According to DFT (PBE), cubic NiRu₃Si₈ (Pm3̄m) (remark: doubtful: it includes the strain energy of another functional's geometry) has a formation energy from the elements of -0.30 eV atom⁻¹. At the r2SCAN meta-GGA level, monoclinic GaPRu₂ (P2₁) (remark: doubtful: it includes the strain energy of another functional's geometry) shows a formation energy from the elements of -0.45 eV atom⁻¹. According to r2SCAN+rVV10, monoclinic GeHfO₈SiSn (Pm) (remark: doubtful: it includes the strain energy of another functional's geometry) has a formation energy from the elements of -2.61 eV atom⁻¹. Measurements on MgGeO3 (phase not stated) find a formation enthalpy of -1208.3 kJ/mol (298 K). According to DFT-LDA, ilmenite-type magnesium metagermanate has a formation energy from the elements of -2.57 eV atom⁻¹. According to DFT (PBE), trigonal AlInPSb (P3m1) has a formation energy from the elements of -0.15 eV atom⁻¹. According to revPBE, β-tin nitride (remark: doubtful: it includes the strain energy of another functional's geometry) has a formation energy from the elements of 0.47 eV atom⁻¹. At the PET-MAD-S 1.6+D3(BJ) (machine-learned potential) level, a two-dimensional (2D) nanosheet of rhombohedral BiSSbTe₂ (R3m) (layer number N = 1) shows a formation energy from the elements of -0.20 eV atom⁻¹. According to DFT (PBE), GaLuO3 (R3c) (remark: doubtful: it includes the strain energy of another functional's geometry) has a formation energy from the elements of -2.70 eV atom⁻¹. In experiments on AlN (P63mc), the formation enthalpy is -318 kJ/mol (298.15 K). According to PET-OMat-S (machine-learned potential), B1 aluminum nitride has a formation energy from the elements of -1.29 eV atom⁻¹. According to MACE-MPA-0 (machine-learned potential), γ''-iron mononitride has a formation energy from the elements of -0.03 eV atom⁻¹. According to PET-OMat-S (machine-learned potential), cubic Al₃InP₄ (P4̄3m) has a formation energy from the elements of -0.52 eV atom⁻¹. According to DFT (PBE), monoclinic AlN₆Sc₄Y (Cm) has a formation energy from the elements of -1.66 eV atom⁻¹. At the MACE-MPA-0 (machine-learned potential) level, a two-dimensional (2D) nanosheet of monoclinic Se₄SnV (C2/m) (layer number N = 1) (remark: doubtful: it includes the strain energy of another functional's geometry) shows a formation energy from the elements of -0.44 eV atom⁻¹. According to PET-MAD-S 1.6 (machine-learned potential), a two-dimensional (2D) nanosheet of SSe₃SnTi has a formation energy from the elements of -0.85 eV atom⁻¹. According to PET-OMat-S (machine-learned potential), orthorhombic K₂PtS₂ (Immm) has a formation energy from the elements of -0.95 eV atom⁻¹. According to rev-vdW-DF2, TiSiO4 (C2) (remark: doubtful: it includes the strain energy of another functional's geometry) has a formation energy from the elements of -2.99 eV atom⁻¹. Experimentally, Sn3Y (Pm-3m) has a formation enthalpy of -209.2 kJ/mol (calorimetry). At the DFT-LDA level, AuCu3-type Sn₃Y shows a formation energy from the elements of -0.47 eV atom⁻¹. According to r2SCAN+rVV10+SOC, trigonal MgS₃Te₃Zn₅ (P31m) (remark: doubtful: it includes the strain energy of another functional's geometry) has a formation energy from the elements of -0.75 eV atom⁻¹. According to vdW-DF-cx, B2 NiMn (Pm-3m) has a formation energy from the elements of 0.04 eV atom⁻¹. At the DFT (PBEsol) level, cubic Ag₃Ir (Pm3̄m) shows a formation energy from the elements of 0.41 eV atom⁻¹. At the r2SCAN meta-GGA level, orthorhombic Ag₂NiSn (Pmn2₁) shows a formation energy from the elements of 0.10 eV atom⁻¹. At the r2SCAN meta-GGA level, BaSr3H6N2Se12 (P-6) shows a formation energy from the elements of -0.57 eV atom⁻¹. At the PBE+rVV10L level, a two-dimensional (2D) nanosheet of 1T-hafnium disulfide (P3̄m1) (layer number N = 1) (remark: doubtful: it includes the strain energy of another functional's geometry) shows a formation energy from the elements of -1.59 eV atom⁻¹. According to DFT (PBE), HfNbZr4Ti2Si8 (Pm) has a formation energy from the elements of -0.83 eV atom⁻¹. At the DFT (PBE) level, matlockite-type BaFI shows a formation energy from the elements of -3.14 eV atom⁻¹. At the DFT (PBEsol) level, a sheet of Hf3TiS8 shows a formation energy from the elements of -1.52 eV atom⁻¹. At the r2SCAN meta-GGA level, CNb₂S MAX phase (remark: doubtful: it includes the strain energy of another functional's geometry) shows a formation energy from the elements of -0.97 eV atom⁻¹. According to PBE+D3, monoclinic CdO₇Si₂Sn (C2) (remark: doubtful: it includes the strain energy of another functional's geometry) has a formation energy from the elements of -2.21 eV atom⁻¹. At the DFT (PBE) level, orthorhombic MoTa (Cmmm) shows a formation energy from the elements of -0.10 eV atom⁻¹. According to DFT-LDA, rhombohedral GaSbSe₂Te (R3m) (remark: doubtful: it includes the strain energy of another functional's geometry) has a formation energy from the elements of -0.22 eV atom⁻¹. Measurements on SrF2 (Fm-3m) find a formation enthalpy of -290.9 kcal/mol (CaF2 type, 298 K). According to r2SCAN meta-GGA, fluorite-type strontium fluoride (remark: doubtful: it includes the strain energy of another functional's geometry) has a formation energy from the elements of -4.26 eV atom⁻¹. According to DFT (PBEsol), tetragonal O₄TaW (P4̄2₁m) has a formation energy from the elements of -2.33 eV atom⁻¹.